compound  symmetry  case  functional  remark  result  experiment
ordered Ba₀.₅Sr₀.₅Zr₀.₀₆₂₅Ti₀.₉₃₇₅O₃  I4mm  -  r²SCANh  -  energy of formation -3.46 eV per atom  -
CaLaGe3  Cmcm  -  r²SCAN  -  bulk modulus 61 GPa  -
PuAg₂  P6/mmm  -  r²SCAN  -  density 11.93 g/cm³; energy above competing phases -155 meV/atom; cohesive energy 3.16 eV/atom; states at Fermi level 0.67 per eV per atom  -
ordered Hf₀.₅Ti₀.₅O₂  P2/c  -  r²SCAN+U  -  density 7.23 g/cm³  Hf0.5Ti0.5O2 (Pbcn): density 7.21 g/cm³
Ba₃Ir(CN)₃  P6₃/m  -  HSE  -  theoretical band gap 1.17 eV  -
Sc7W12ReO48  P1  -  r²SCAN  -  energy of formation -2.68 eV per atom  -
Ca₂TmGaSe₅  Cmc2₁  -  r²SCAN+rVV10  4f moments left out  net moment 0.00 μB per atom  -
Sn₃Mo₁₅Se₁₉  P2₁/m  -  r²SCAN  -  theoretical band gap 0.00 eV  -
Sr6SnO8  Fm-3m  (311) surface  r²SCAN  -  surface energy 1.12 J/m²  -
SrAu₂O₄  I4₁/a  -  r²SCAN  without LO-TO splitting  top optical phonon 624 cm⁻¹  -
LuIrCu  Imma  -  r²SCAN  -  net moment 0.00 μB per atom  -
Lu₃₁GaO₃₂(O₂)₁₆  Cm  -  r²SCAN  -  energy of formation -3.14 eV per atom  -
Ag₈Al₇NbO₁₆  P3̄m1  -  r²SCAN  -  shear modulus 42 GPa; Young's modulus 116 GPa  -
YCo₃B₂  P6/mmm  (112̄1) slab, NSP calculation  RPBE  -  surface energy 1.98 J/m²  -
Sr₃Ga₃N₅  P1̄  -  r²SCAN+rVV10  -  volume 15.2 Å³ per atom  -
BiSc7Cr8Te8O48  P-1  -  r²SCAN+U  -  density 5.52 g/cm³; energy above competing phases 27 meV/atom  -
Sr-hardystonite (strontium zinc silicate)  -  -  r²SCAN  -  bulk modulus 98 GPa  -
ordered CuTe₀.₂₅S₀.₇₅  Pmn2₁  -  a learned potential, on slabs that it relaxed and DFT didn't  -  mean surface energy of the equilibrium shape, from slabs that a learned potential relaxed and DFT didn't 0.43 J/m²; share of the equilibrium shape on its main form of face, from slabs that a learned potential relaxed and DFT didn't 23 %; flatness of the equilibrium shape, from slabs that a learned potential relaxed and DFT didn't 1.066; elongation of the equilibrium shape, from slabs that a learned potential relaxed and DFT didn't 1.01; sphericity of the equilibrium shape, from slabs that a learned potential relaxed and DFT didn't 0.96  -
KAlTe₂  I4/mcm  (110) slab  band alignment in G0W0 (on r²SCAN's bands)  about 2.2 eV more on a face of like energy  ionisation energy by G0W0 at the most stable face 4.41 eV; electron affinity by G0W0 1.33 eV  -
Eu₄H₉  I4/mmm  (112) slab  r²SCAN  -  surface energy 0.57 J/m²  -
Sr₄Nb₅O₁₅  C2/m  -  r²SCAN  -  density 5.45 g/cm³; energy above competing phases 1 meV/atom; cohesive energy 6.52 eV/atom; states at Fermi level 0.21 per eV per atom  -
BeZnSi₂As₄  I4̄  -  r²SCAN  -  theoretical least direct gap 1.44 eV  -
InSiSe₃  P3̄1m  -  optB86b-vdW  -  energy of formation -0.48 eV per atom  -
Sr₂P₂S₆  P2₁/c  -  r²SCAN  -  density 2.95 g/cm³; energy above competing phases -62 meV/atom; cohesive energy 4.12 eV/atom  -
Hf5CSb3  P63/mcm  (21-30) surface  r²SCAN  -  surface energy 1.11 J/m²  -
TaNb6Au  Pm-3  (111) surface  r²SCAN  -  surface energy 2.42 J/m²  -
BaTi6O12  I4/m  (110) surface  r²SCAN+U  -  adsorption energy of H on an anion 0.21 eV  -
HfZr₅N₆  C2/m  (131) slab  r²SCAN  on (131), with the saddle 0.53 eV below the gas  barrier to splitting gaseous H2O in r2SCAN 0.00 eV  -
LiLa₁₂Ag₃Ge₄S₂₈  P3  -  r²SCANh  -  theoretical band gap 2.90 eV  -
HfTa₂N  P4/nmm  (110) slab, slab: large  RPBE  -  adsorption energy of H by RPBE -0.96 eV; adsorption energy of N by RPBE -3.02 eV; adsorption energy of H less that of N by RPBE 2.07 eV  -
calcium-ferrite-type CaGa₂O₄  Pnma  -  r²SCAN  -  volume 10.3 Å³ per atom  CaGa2O4 (P21/c): volume 13.29 Å³/atom (diffraction)
Ga36Se35S  P3m1  -  HSE06+D3  -  net moment 0.00 μB per atom  -